DFT results

- CsLaCl4 (R-3m), on the lattice of CsLuCl4: DFT-PBEsol bulk elastic modulus 39 GPa
- Li2TaPO6 (R-3): SevenNet-0 (machine-learned potential) bulk elastic modulus 196 GPa
- Pb3Si (P3m1): PET-OMat-S (machine-learned potential) (remark: doubtful: it relaxed to a cell whose proportions differ from the given one's by over 8%) bulk elastic modulus 29 GPa
- KLaNb2O6 (P4/mmm): MACE-MPA-0 (machine-learned potential) bulk elastic modulus 176 GPa
- cubic CsSnBr3 (Pm-3m): DFT (r2SCAN) bulk elastic modulus 22 GPa
- SrTiN2 (P4/nmm): MACE-MPA-0 (machine-learned potential) bulk elastic modulus 114 GPa
- LiNbO3-type magnesium metasilicate: DFT (r2SCAN) bulk elastic modulus 243 GPa; vs experiment: MgSiO3 (Ca-poor pyroxene): bulk modulus 108 GPa (adiabatic)
- ordered Zn0.5Mg0.5 (P4/mmm): PET-OMAD-S (machine-learned potential) (remark: doubtful) bulk elastic modulus 53 GPa
- ordered Si0.5Sn0.5 (P3m1): DFT (r2SCAN) bulk elastic modulus 63 GPa
- AuAlN2 (R3m): PET-MAD-S 1.6 (machine-learned potential) bulk elastic modulus 161 GPa
- Sc2GeHfO7 (Cm): MACE-MPA-0 (machine-learned potential) bulk elastic modulus 126 GPa
- TlPbBr3 (Pm-3m): revPBE+D3(BJ) bulk elastic modulus 23 GPa
- Y2InN3 (P-3m1): PW91 bulk elastic modulus 154 GPa
- ZrSi7C8 (Pm): PET-OMAD-S+D3(BJ) (machine-learned potential) bulk elastic modulus 203 GPa
- zinc-blende magnesium selenide: DFT-PBE bulk elastic modulus 45 GPa; vs experiment: MgSe (Fm-3m): bulk modulus 62.8 GPa (powder, energy-dispersive X-ray diffraction under pressure)
- cubic rubidium hexabromostannate, at the lattice parameters of K2SnBr6: DFT-PBEsol bulk elastic modulus 16 GPa; vs experiment: unstrained Rb2SnBr6 (Fm-3m): bulk modulus 13.3 GPa (Brillouin scattering / ultrasonics)
- Pd2HgAg (C2/m): DFT-PBE bulk elastic modulus 118 GPa
- pyrite-type silicon diphosphide (Pa-3): PBE+D3 bulk elastic modulus 113 GPa; vs experiment: SiP2 (phase not stated): bulk modulus 128.4 GPa (298 K)
- CuBiO2 (P4mm): SevenNet-l3i5 (machine-learned potential) bulk elastic modulus 49 GPa
- alpha-vanadium pentoxide (Pmmn): DFT (LDA) (remark: doubtful: it relaxed to a cell whose proportions differ from the given one's by over 8%) bulk elastic modulus 112 GPa; vs experiment: bulk modulus 50 GPa
- ordered GaSb0.25As0.75 (P-43m): PET-MAD-S 1.6+D3(BJ) (machine-learned potential) bulk elastic modulus 61 GPa
- WTiO4 (Cmmm): SevenNet-0 (machine-learned potential) (remark: doubtful: it relaxed to a cell whose proportions differ from the given one's by over 8%) bulk elastic modulus 214 GPa
- gallium phosphide: DFT-PBE bulk elastic modulus 76 GPa; vs experiment: bulk modulus 89.3 GPa
- Ga4Te2SeS (P3m1): PBE+D3(BJ) bulk elastic modulus 30 GPa